DFT results

Formula & Symmetry & System & Functional & Remark & Result & lab value \\
\hline
SnZnSSe & P6$_3$mc, #186 & +0.5% biaxial strain parallel to (0001) & r²SCAN+rVV10 & - & lattice constant a 3.945 Å; lattice constant c 15.62 Å; density 4.656 g/cm³; mean distance to the nearest neighbour 2.493 Å; shortest distance from Sn to its first shell of neighbours 2.622 Å; longest distance from Sn to its first shell of neighbours 2.793 Å & - \\
HfAg$_3$F$_7$ & Cm, #8 & - & r²SCAN & - & lattice constant a 7.711 Å; lattice constant b 7.537 Å; lattice constant c 6.238 Å; density 6.709 g/cm³; mean distance to the nearest neighbour 2.129 Å; β of the conventional cell 119.9 ° & - \\
Sr2CuAuIn4 & Amm2 & - & r²SCAN & doubtful: the k-mesh, or the interpolation on it, may be too coarse & lattice constant a 7.768 Å; lattice constant c 11.45 Å & - \\
Ti2TaIr & Ama2 & - & r²SCAN & - & lattice constant a 5.051 Å; lattice constant b 7.144 Å; lattice constant c 7.118 Å; density 12.13 g/cm³; mean distance to the nearest neighbour 2.590 Å; shortest distance from Ir to another atom 2.802 Å & - \\
Zn$_4$PbSe$_5$ & I4/mmm, #139 & - & r²SCAN & - & lattice constant a 3.968 Å; lattice constant c 26.94 Å; density 6.761 g/cm³; mean distance to the nearest neighbour 2.598 Å & - \\
W$_3$NbS$_4$Se$_4$ & P-6m2, #187 & -1% biaxial strain parallel to (0001) & r²SCAN+D3(BJ) & - & lattice constant a 3.235 Å; lattice constant c 25.38 Å; density 7.861 g/cm³; mean distance to the nearest neighbour 2.468 Å; shortest distance from Nb to its first shell of neighbours 2.553 Å; longest distance from Nb to its first shell of neighbours 2.553 Å & - \\
RuSb & Pnma, #62 & +1.6% biaxial strain parallel to (010) & r²SCAN & - & lattice constant a 5.970 Å; lattice constant b 3.716 Å; lattice constant c 6.698 Å; density 9.961 g/cm³; mean distance to the nearest neighbour 2.628 Å; shortest distance from Sb to its first shell of neighbours 2.628 Å & RuSb (Pnma): a = 5.961, b = 3.702, c = 6.58 Å (diffraction, on the paper's own axes) \\
dimanganese boride (Mn$_2$B) & I4/mcm, #140 & +1.5% biaxial strain parallel to (001) & r²SCAN & - & lattice constant a 5.097 Å; lattice constant c 4.024 Å; density 7.668 g/cm³; mean distance to the nearest neighbour 2.117 Å; shortest distance from Mn to its first shell of neighbours 2.169 Å; longest distance from Mn to its first shell of neighbours 2.718 Å & unstrained Mn2B (CuAl2 type (C16), I4/mcm): a = 5.15, c = 4.21 Å; unstrained Mn2B (CuAl2 type, I4/mcm): density 7.19 g/cm³ (X-ray density, X-ray diffraction) \\
orthorhombic IrCr₂SbO₈ & Cmmm & -1.5% [001] uniaxial strain & r²SCAN & doubtful & lattice constant a 6.393 Å; lattice constant b 6.488 Å; lattice constant c 6.049 Å; density 7.227 g/cm³; mean distance to the nearest neighbour 1.955 Å; shortest distance from Cr to its first shell of neighbours 1.945 Å & - \\
Nb$_6$Co & I4/mmm, #139 & uniaxially strained by +0.75% along [001] & r²SCAN & - & lattice constant a 3.242 Å; lattice constant c 22.48 Å; density 8.665 g/cm³; mean distance to the nearest neighbour 2.772 Å; shortest distance from Co to its first shell of neighbours 2.715 Å; longest distance from Co to its first shell of neighbours 2.715 Å & - \\
Zn$_7$S$_5$SeTe & R3m, #160 & uniaxially strained by +1% along [0001] & HSE06 & - & lattice constant a 3.927 Å; lattice constant c 68.39 Å; density 4.497 g/cm³; mean distance to the nearest neighbour 2.386 Å; shortest distance from S to its first shell of neighbours 2.344 Å; longest distance from S to its first shell of neighbours 2.390 Å & - \\
BT2 (BaTi$_2$O$_5$) & Pnma, #62 & uniaxially strained by -0.8% along [010] & r²SCAN & - & lattice constant a 10.32 Å; lattice constant b 3.893 Å; lattice constant c 10.96 Å; density 4.721 g/cm³; mean distance to the nearest neighbour 1.945 Å; shortest distance from Ba to its first shell of neighbours 2.720 Å & BaTi2O5 (Pnma): a = 10.238, b = 3.927, c = 10.928 Å (diffraction, on the paper's own axes); unstrained BaTi2O5 (monoclinic, C2): density 5.2 g/cm³ (single crystal) \\
1T-niobium(IV) selenide & - & uniaxially strained by +1.2% along [11-20] & r²SCAN+D3(BJ) & - & lattice constant a 3.486 Å; lattice constant c 6.225 Å; density 6.314 g/cm³; mean distance to the nearest neighbour 2.598 Å; shortest distance from Nb to its first shell of neighbours 2.598 Å; longest distance from Nb to its first shell of neighbours 2.603 Å & unstrained NbSe2 (1T, P-3m1): a = 3.53, c = 6.29 Å; unstrained NbSe2 (P63/mmc): density 6.3 g/cm³ \\
C2H6Zn & P21/c & at 0.5 GPa & r²SCAN+D3(BJ) & - & lattice constant a 6.760 Å; lattice constant b 6.945 Å; lattice constant c 7.730 Å; density 1.998 g/cm³; mean distance to the nearest neighbour 1.185 Å; shortest distance from Zn to its first shell of neighbours 1.926 Å & - \\
Zr2FeSi2 & C2/m & -1.5% uniaxial strain along [001] & r²SCAN & - & lattice constant a 9.843 Å; lattice constant b 3.922 Å; lattice constant c 9.323 Å; density 6.162 g/cm³; mean distance to the nearest neighbour 2.454 Å; shortest distance from Si to its first shell of neighbours 2.246 Å & - \\
Fe$_4$CaSb$_{12}$ & Im-3, #204 & - & PBEsol & - & lattice constant a 9.065 Å; density 7.689 g/cm³; mean distance to the nearest neighbour 2.569 Å & a = 9.156 Å (powder X-ray diffraction) \\
ordered Mg$_{0.5}$Zn$_{0.5}$Se & P3m1, #156 & - & PBEsol & - & lattice constant a 4.086 Å; lattice constant c 6.711 Å; density 4.238 g/cm³; mean distance to the nearest neighbour 2.475 Å & - \\
AsTe$_2$ & C2/m, #12 & - & rev-vdW-DF2 & - & lattice constant a 17.52 Å; lattice constant b 4.134 Å; lattice constant c 12.92 Å; density 5.965 g/cm³; mean distance to the nearest neighbour 2.720 Å; β of the conventional cell 128.2 ° & - \\
ordered Mg$_{0.5}$Cd$_{0.25}$Zn$_{0.25}$Se & I-42m, #121 & - & r²SCAN & - & lattice constant a 5.939 Å; lattice constant c 11.75 Å; density 4.348 g/cm³; mean distance to the nearest neighbour 2.514 Å & - \\
neptunium disilicide (NpSi$_2$) & C2/c, #15 & +3% biaxial strain parallel to (010) & PBEsol & - & lattice constant a 5.652 Å; lattice constant b 5.426 Å; lattice constant c 7.746 Å; density 8.775 g/cm³; mean distance to the nearest neighbour 2.527 Å; shortest distance from Np to its first shell of neighbours 2.955 Å & unstrained NpSi2 (ThSi2 type, I41/amd): density 9.03 g/cm³ (X-ray) \\
SiO2 & P6222 & +0.8% uniaxial strain along [0001] & r²SCAN & - & lattice constant a 5.045 Å; lattice constant c 5.589 Å; density 2.429 g/cm³; mean distance to the nearest neighbour 1.609 Å; shortest distance from O to its first shell of neighbours 1.609 Å; longest distance from O to its first shell of neighbours 1.609 Å & unstrained SiO2 (β-quartz, P6222): a = 5.01, c = 5.47 Å (high-temperature phase), density 2.53 g/cm³ (high-temperature form) \\
CdAgCuGeSe$_2$Te$_2$ & P1, #1 & - & r²SCAN & - & lattice constant a 6.088 Å; lattice constant b 6.109 Å; lattice constant c 7.233 Å; density 5.829 g/cm³; mean distance to the nearest neighbour 2.512 Å & - \\
TlNp$_3$ & Pm-3m, #221 & - & PBEsol & - & lattice constant a 4.522 Å; density 16.44 g/cm³; mean distance to the nearest neighbour 3.198 Å & a = 4.712 Å (diffraction) \\
MnFe11Pt2Pd2 & Amm2 & -0.8% biaxial strain in the (100) plane & PBEsol & - & lattice constant a 3.850 Å; lattice constant b 14.79 Å; lattice constant c 6.973 Å; density 10.64 g/cm³; mean distance to the nearest neighbour 2.518 Å; shortest distance from Pd to its first shell of neighbours 2.534 Å & - \\
Al$_3$Nb$_4$ & I4/mmm, #139 & - & r²SCAN & - & lattice constant a 3.431 Å; lattice constant c 20.66 Å; density 6.182 g/cm³; mean distance to the nearest neighbour 2.802 Å & - \\
Sb$_4$TeSe$_3$Cl$_4$ & P3m1, #156 & -2.4% biaxial strain parallel to (0001) & HSE06+D3 & - & lattice constant a 7.942 Å; lattice constant c 6.437 Å; density 4.691 g/cm³; mean distance to the nearest neighbour 2.681 Å; shortest distance from Cl to its first shell of neighbours 2.605 Å; longest distance from Cl to its first shell of neighbours 3.055 Å & - \\
Al$_2$Ga$_4$PSb$_5$ & R3, #146 & - & HSE06 & - & lattice constant a 7.362 Å; lattice constant c 21.02 Å; density 4.912 g/cm³; mean distance to the nearest neighbour 2.543 Å; shortest distance from Sb to its first shell of neighbours 2.617 Å; longest distance from Sb to its first shell of neighbours 2.688 Å & - \\
ZrVO4 & P2/c & no spin & r²SCAN & - & lattice constant a 4.843 Å; lattice constant b 5.200 Å; lattice constant c 5.001 Å; density 5.492 g/cm³; mean distance to the nearest neighbour 1.895 Å & - \\
Fe$_{15}$Mn & Pm-3m, #221 & - & PBEsol & - & lattice constant a 5.598 Å; density 8.451 g/cm³; mean distance to the nearest neighbour 2.418 Å & - \\
Ga3B2SbN3As3 & P31m & - & r²SCAN & - & lattice constant a 6.074 Å; lattice constant c 5.601 Å; density 5.746 g/cm³; mean distance to the nearest neighbour 1.911 Å; shortest distance from N to its first shell of neighbours 1.522 Å; longest distance from N to its first shell of neighbours 2.268 Å & - \\
MgCaO$_4$ & P2$_1$/c, #14 & - & HSE06 & - & lattice constant a 5.109 Å; lattice constant b 5.054 Å; lattice constant c 5.178 Å; density 3.189 g/cm³; mean distance to the nearest neighbour 1.707 Å & - \\
Sc$_2$Ba$_2$O$_5$ & Pbam, #55 & under 6 GPa & r²SCAN & - & lattice constant a 5.859 Å; lattice constant b 11.58 Å; lattice constant c 3.961 Å; density 5.493 g/cm³; mean distance to the nearest neighbour 2.151 Å & - \\